First-principles data

* Mg$_{2}$ZnBN$_{3}$ [No. 194]: GAM volume 12.7 Å³ per atom
* LiAgAl$_{2}$Te$_{4}$ [No. 82]: r²SCAN hole mass (harmonic mean over directions) 0.449 m_e
* Zr2TiSe3Te3 [P3m1]: DFT-LDA lowest optical phonon at the zone centre (negative if imaginary) 23.81 cm⁻¹
* La$_{4}$N$_{3}$ [No. 139]: GGA-PBEsol phonon-limited resistivity at 300 K 38.9 μΩ cm
* anatase TiO$_{2}$ [No. 141], [001]–[100] shear strain: +3%: GGA-PBEsol (remark: without LO-TO splitting) highest zone-center phonon 620 cm⁻¹; vs experimental value: unstrained TiO2 (anatase, I41/amd): highest zone-centre phonon 639 cm⁻¹ (powder, Raman)
* Mo$_{3}$Pb [No. 223]: PET-OMAD-S (machine-learned potential) formation energy 0.42 eV per atom
* fluorite CaF$_{2}$: PET-OMAD-S (machine-learned potential) volume 13.3 Å³ per atom; vs experimental value: volume 13.59 Å³/atom (diffraction)
* Mg$_{2}$AuAg [No. 225]: LDA+SOC volume 16.7 Å³ per atom